| crystal | symmetry | case | functional | remark | result | measured |
|---|---|---|---|---|---|---|
| CsVN2 | Fd-3m | uniaxial ε_[110] = +1%, ε_⊥ = 0 | DFT-HSE06 | - | mean nearest-neighbour distance 2.206 Å; shortest N nearest-neighbour distance 1.796 Å; longest N bond length in the first coordination shell 1.802 Å | - |
| C4H6N2Te2Si | Pmmn | at 1 GPa | DD-r2SCANH+SOC | - | calculated E_gap 4.48 eV | - |
| InGaMgO4 | R3m | - | DFT-PBEsol | - | formation energy per atom -2.07 eV atom⁻¹ | - |
| Ta4W5 | P-3m1 | - | DFT-PBEsol | - | electronic DOS in a window of about ±0.2 eV centered on the Fermi energy 0.606 states/eV per atom | - |
| In8As7Sb | P-4m2 | - | GFN1-xTB (tight binding) | without LO-TO splitting | highest-frequency Γ mode without LO–TO splitting 228 cm^-1 | - |
| NaBrF6 | R-3m | - | DFT-PBEsol | - | formation energy per atom -1.46 eV atom⁻¹ | - |
| Cs3TaSe4 | I-42m | P = 1.5 GPa | MS-PBEl | - | cell volume per atom 48.3 Å^3/atom | - |
| Fe2Co2Ni3 | Cmmm | - | DFT-HSE06 | doubtful: it includes the strain energy of another functional's geometry | formation energy per atom -0.12 eV atom⁻¹ | - |
| CoPt6Sn | P4/mmm | +2% (001) biaxial strain, out-of-plane dimension fixed | PET-OMat-S (machine-learned potential) | - | energy relative to the unstrained structure 15.98 meV per atom; average of the two in-plane principal stresses (tension taken as positive) 7.730 GPa | - |
| Au2CdSiS3Te | Cm | - | LDA+U | - | calculated minimum direct energy gap 0.428 eV | - |
| SnGe3Se2Te2 | R3m | -0.75% uniaxial strain along [1-100] | rev-vdW-DF2 | - | energy relative to the unstrained structure 0.313 meV per atom; uniaxial stress (tension positive) -0.478 GPa | - |
| Pd2CdAuZn | Cmcm | - | DFT-r2SCAN | - | crystallographic density D_x 12.26 g/cc; mean nearest-neighbour distance 2.699 Å; unit-cell edge length a 4.114 Å; unit cell dimension b 18.67 Å; unit cell dimension c 4.145 Å; average distance from the Cd site to its 12 nearest neighbors 2.935 Å | - |
| sodium selenate | Cmcm | ε_[010] = +1.5%, uniaxial | HSE06@PBE | - | calculated minimum direct energy gap 5.610 eV | - |
| Ta5Fe4Co | P4/mmm | - | PET-OMat-S (machine-learned potential) | - | G_Hill 60.99 GPa; Young's modulus (Voigt–Reuss–Hill average) 166.6 GPa; elastic stiffness c11 280.8 GPa; elastic stiffness c12 170.7 GPa; elastic stiffness c13 167.2 GPa; elastic stiffness c33 287.9 GPa | - |
| FeBr3 | R-3 | - | r2SCAN+rVV10 | not the ground state | crystallographic density D_x 4.495 g/cc; mean nearest-neighbour distance 2.541 Å; unit-cell edge length a 6.404 Å; unit cell dimension c 18.45 Å; average distance from the Br site to its 2 nearest neighbors 2.541 Å | density 4.5 g/cm³ (hexagonal), a = 6.4 Å |
| LuGeSi | Cmcm | - | DFT-PBEsol | - | Debye temperature from elastic constants 345.4 K | - |
| V6Ga2C | I4/mmm | under biaxial strain of +1.5% in the (100) plane | DFT-r2SCAN | doubtful: the cells may differ in a second way, such as a distortion that only some of them made, so their differences needn't come from the stated change | strain along the (100) plane normal -2.604 % | - |
| V2Mn3CoSi2 | R3m | - | DFT-r2SCAN | doubtful: the average over energy may be far from the value at the Fermi level itself, and can even change the other way | electronic DOS in a window of about ±0.2 eV centered on the Fermi energy 0.162 states/eV per atom | - |
| HfTiNb2Si8 | P2 | - | DFT-r2SCAN | - | average distance from the Nb site to its 14 nearest neighbors 2.878 Å | - |
| SrMgO2 | Cmcm | - | r2SCAN+D3(BJ) | - | calculated minimum direct energy gap 4.377 eV | - |
| Mn5Ir | Amm2 | - | DFT (LDA) | - | electronic DOS in a window of about ±0.2 eV centered on the Fermi energy 1.156 states/eV per atom | - |
| Ti4CoCu3 | Pmm2 | - | PET-OMat-S (machine-learned potential) | - | cell volume per atom 14.1 Å^3/atom | - |
| CsRb2CdF5 | Immm | -2.25% (100) biaxial strain, out-of-plane dimension fixed | DFT-PBEsol | - | calculated minimum direct energy gap 4.553 eV | - |
| Ba6SnO8 | Fm-3m | - | DFT-PBEsol | - | bulk modulus B_0 79 GPa | - |